DFT results

Q: What does GGA-PBE give for TaIr (space group Pmma)?
A: The net spin moment is 0.0 μB per atom.

Task: estimate the GGA-PBE result for perovskite NaSbO3 (space group Pnma).
Answer: net spin moment 0.0 μB per atom

Task: estimate the HSE result for cubic Sr3Tb2Si3O12 (space group Ia-3d) (remark: 4f moments left out).
Answer: net spin moment 0.0 μB per atom

Q: What does r2SCAN+U give for orthorhombic MnFeGaO4 (space group Imma)?
A: The net spin moment is 0.0 μB per atom.
When MnFeGaO4 (spinel, Fd-3m) is measured, the saturation moment per atom is 0.119 μB (quenched).

Q: What does r2SCAN+U give for monoclinic NaNiZr2F11 (space group C2/m)?
A: The net spin moment is 0.0 μB per atom.

Q: What does r²SCAN give for triclinic (H3O)K2(HSO4)(SO4)·H2O (space group P1)?
A: The net spin moment is 0.0 μB per atom.

Q: What does r²SCAN give for orthorhombic Ni2RuSe6 (space group Pbca)?
A: The net spin moment is 0.0 μB per atom.

Q: What does HSE give for orthorhombic Cs3P11 (space group Pbcn)?
A: The net spin moment is 0.0 μB per atom.

Q: What does r²SCAN give for TcO(SO4) (space group Cmc21)?
A: The net spin moment is 0.0 μB per atom.

Q: What does GGA-PBE give for monoclinic Hg2SO4 (dimercury sulfate) (space group P2/c)?
A: The net spin moment is 0.0 μB per atom.

Task: estimate the r²SCAN result for triclinic Li2MoNF5 (space group P1).
Answer: net spin moment 0.0 μB per atom

Task: estimate the rev-vdW-DF2 result for monoclinic SBr2 (sulfur(II) bromide) (space group P21).
Answer: net spin moment 0.0 μB per atom

Task: estimate the r2SCAN+U result for monoclinic CrVCl4 (space group C2/c).
Answer: net spin moment 0.0 μB per atom

Task: estimate the r2SCANh result for orthorhombic KMnO2 (space group Pmmn).
Answer: net spin moment 0.0 μB per atom

Task: estimate the HSE result for monoclinic MgZn(CN2)2 (space group C2/m).
Answer: net spin moment 0.0 μB per atom

Task: estimate the r²SCAN result for rhombohedral Ti2Fe4SnSb (space group R-3m).
Answer: net spin moment 0.0 μB per atom

Q: What does GGA-PBE give for LiBe2AlS4 (space group Pmn21)?
A: The net spin moment is 0.0 μB per atom.

Q: What does GGA-PBE give for rhombohedral FeCr(BO3)2 (space group R-3)?
A: The net spin moment is 0.2 μB per atom.

Task: estimate the HSE result for orthorhombic Rb2Ni3Se4 (space group Fddd).
Answer: net spin moment 0.0 μB per atom

Task: estimate the r2SCAN+U result for monoclinic Na2CrReO6 (space group P21/c).
Answer: net spin moment 0.0 μB per atom

Q: What does r2SCAN+U give for monoclinic Na3Ni3SnO8 (space group C2/m) (remark: the magnetic order is undecided)?
A: The net spin moment is 0.1 μB per atom.

Task: estimate the GGA-PBE result for LaAsO4 (space group I41/a).
Answer: net spin moment 0.0 μB per atom

Task: estimate the r2SCAN+rVV10 result for cubic NbSBr (space group F-43m) (remark: the magnetic order is undecided).
Answer: net spin moment 0.0 μB per atom

Q: What does r²SCAN give for rhombohedral CdZn4Te5 (space group R3m)?
A: The net spin moment is 0.0 μB per atom.

Q: What does r²SCAN give for monoclinic Pb3WO6 (space group C2)?
A: The net spin moment is 0.0 μB per atom.

Q: What does r²SCAN give for orthorhombic Tm3SiC (space group Cmcm) (remark: 4f moments left out)?
A: The net spin moment is 0.2 μB per atom.

Q: What does GGA-PBE give for orthorhombic Tl2SrF4 (space group Pbam)?
A: The net spin moment is 0.0 μB per atom.

Q: What does r2SCAN+U give for monoclinic Na2Lu2FeO5 (space group C2/m)?
A: The net spin moment is 0.0 μB per atom.

Task: estimate the r2SCAN+U result for NaFeO2 (space group Pmc21).
Answer: net spin moment 0.0 μB per atom
When NaFeO2 (R-3m) is measured, the saturation moment per atom is 1.25 μB (in a saturating field, pulsed-field magnetization to 25 T).

Task: estimate the r²SCAN result for rhombohedral Co6Pt (space group R-3).
Answer: net spin moment 1.7 μB per atom

Task: estimate the r2SCAN+U result for triclinic CuMnCrO6 (space group P-1).
Answer: net spin moment 0.0 μB per atom

Q: What does r2SCAN+rVV10 give for tetragonal Be7SiB2C2 (space group P-4m2)?
A: The net spin moment is 0.0 μB per atom.